Simulation summary

1. orthorhombic W2Si3Ge (Amm2, no. 38), (010)-oriented surface, t_film = 9.1 Å: GGA-PBEsol work function 4.46 eV
2. monoclinic Zr8SiCN6 (C2/m, no. 12): r2SCAN meta-GGA (remark: doubtful: the cell and its end members may not have kept one structure) energy of mixing from Zr4CN3 and Zr4SiN3 in the P2/m structure 41.03 meV/atom
3. GeSi3O8 (Cmmm), neutral O interstitial, 24-atom cell, from the pure elements: rSCAN (remark: doubtful: it includes the strain energy of another functional's geometry) formation energy 4.20 eV
4. orthorhombic Sr-Ag compound SrAg2 (Imma, no. 74): optB88-vdW density of states within about 0.4 eV of the Fermi level 0.391 states/eV per atom
5. monoclinic Mg4SnSi3N8 (C2, no. 5), Ga substitutional on Si (site 2 of 2), substitution level 1/6: GGA-PBE lattice constant a 6.653 Å, lattice constant b 8.597 Å, lattice constant c 6.635 Å, mean distance from the doped site to its 4 nearest neighbours 1.980 Å, change in volume per atom 2.125 %
6. trigonal Co-Cu compound Co2Cu (P-3m1, no. 164): DFT-LDA (remark: doubtful: it includes the strain energy of another functional's geometry) formation energy 0.09 eV/atom
7. monoclinic vanadium cobalt nickel silicide VCo4Ni3Si4 (Pm, no. 6), Cu substitutional on Co (site 4 of 4), 12.5% Cu substitution: DFT-LDA density of states within about 0.4 eV of the Fermi level 0.789 states/eV per atom
8. Nowotny–Juza LiMgAs, (110)-oriented surface, t_film = 6.6 Å: HSE06@PBE calculated smallest direct gap 1.964 eV
9. wurtzite CdTe (P63mc, no. 186), (11-20)-oriented surface, t_film = 11.7 Å: revPBE+D3(BJ) electron affinity 3.40 eV; vs measured: CdTe (F-43m): electron affinity = 4.28 eV
10. trigonal indium aluminum nitride In2AlN3 (P3m1, no. 156): PBE0@PBE calculated widest gap near the Fermi level 1.738 eV, calculated gap between filled and empty levels 1.738 eV
11. monoclinic Ru-Cu-Al compound Ru4Cu3Al3 (C2/m, no. 12), (100)-oriented surface, t_film = 14.5 Å: GGA-PBEsol calculated band gap 0.00 eV
12. rhombohedral MoS2, free-standing 2D crystal, 5-layer: GGA-PBEsol (remark: doubtful) electron affinity 4.61 eV; vs measured: MoS2 (P63/mmc): electron affinity = 4 eV
13. tetragonal CdSnHg2TeS3 (I4/mmm, no. 139): GGA-PBE formation energy -0.19 eV/atom
14. rhombohedral magnesium ruthenium nitride MgRuN2 (R3m, no. 160), (11-20)-oriented surface, t_film = 4.9 Å: r²SCAN+rVV10 work function 4.12 eV
15. akimotoite (MgSiO3), neutral missing O atom, vs. pure elements, 40 atoms/cell: r2SCAN meta-GGA formation energy 7.04 eV
16. hexagonal Sc-Cd-Pb compound Sc4CdPb (P-6m2, no. 187), (11-20)-oriented surface, t_film = 5.0 Å: GGA-PBE density of states within about 0.2 eV of the Fermi level 1.845 states/eV per atom
17. WSSe, free-standing 2D crystal: GGA-PBE (remark: doubtful) electron affinity 3.41 eV
18. ScV4N5 (P4/mmm), neutral N vacancy (3-fold site), 30-atom cell, from the pure elements: PET-OMat-S (machine-learned potential) formation energy 3.43 eV
19. rhombohedral Li16TaNbP8O (R3, no. 146), neutral missing Li atom (site 3 of 8), 27-atom supercell: GGA-PBEsol largest shift of a host atom 0.391 Å
20. trigonal K2Pb2Si2O7 (P-3, no. 147): PBE+D3 mean electron effective mass 0.57 m_e
21. GaAl5AsP5 (Pmm2): GFN1-xTB (tight binding) longitudinal speed of sound in a polycrystal 6.499 km/s, transverse speed of sound in a polycrystal 3.584 km/s, elastic Debye temperature 427.3 K
22. tetragonal SrMgSnZrO6 (I-4, no. 82): r2SCAN meta-GGA density 5.463 g/cm³, mean distance to the nearest neighbour 2.127 Å, lattice constant a 5.604 Å, lattice constant c 8.090 Å, mean distance from Sr to its 8 nearest neighbours 2.733 Å, mean distance from Mg to its 8 nearest neighbours 2.515 Å
23. monoclinic Ti-W-Ni compound TiWNi4 (C2/m, no. 12), (100)-oriented surface, t_film = 15.4 Å: GGA-PBEsol mean distance to the nearest neighbour 2.508 Å, distance between the film's outermost nuclei 14.09 Å, shortest distance between two atoms 2.493 Å
24. hexagonal niobium molybdenum sulfide NbMoS4 (P-6m2, no. 187), N substitutional on S (next to 3 Nb), +3% equibiaxial strain parallel to (0001), N doping level 25%: PBE+D3(BJ) density of states within about 0.4 eV of the Fermi level 0.138 states/eV per atom
25. Cu3Au-type ScIr3, (111)-oriented surface, t_film = 4.5 Å: GGA-PBE density of states within about 0.2 eV of the Fermi level 1.052 states/eV per atom
26. rhombohedral indium gallium aluminum oxide InGa2AlO6 (R3, no. 146), Zn substitutional on In, substitution level 1/4: GGA-PBEsol net spin moment of the cell 0.987 μB, largest spin moment on one atom 0.080 μB
27. L12 TaCo3: GGA-PBEsol lattice constant a 3.587 Å; vs measured: a = 3.647 Å (295 K)
28. orthorhombic molybdenum titanium sulfide MoTi3S8 (Cmmm, no. 65): HSE06 hybrid DFT calculated band gap 0.00 eV
29. rhombohedral yttrium scandium indium nitride YScIn2N4 (R-3m, no. 166), neutral Sc-on-Y antisite defect, 32-atom supercell: HSE06 hybrid DFT calculated widest gap near the Fermi level 2.761 eV, calculated gap between filled and empty levels 2.761 eV
30. trigonal gallium aluminum indium phosphide GaAlInP3 (P3m1, no. 156), (11-20)-oriented surface, t_film = 7.9 Å: HSE06 hybrid DFT calculated band gap 2.02 eV
31. trigonal SnSiGe2 (P3m1, no. 156), (11-20)-oriented surface, slab thickness 8.2 Å, H-passivated: DFT-LDA (remark: doubtful: it includes the strain energy of another functional's geometry) surface energy relative to the bulk and H2 molecules 0.081 J/m²
32. tetragonal Fe-Co-Pt compound FeCo2Pt3 (P4/mmm, no. 123): MACE-MPA-0 (machine-learned potential) volume 13.7 Å³/atom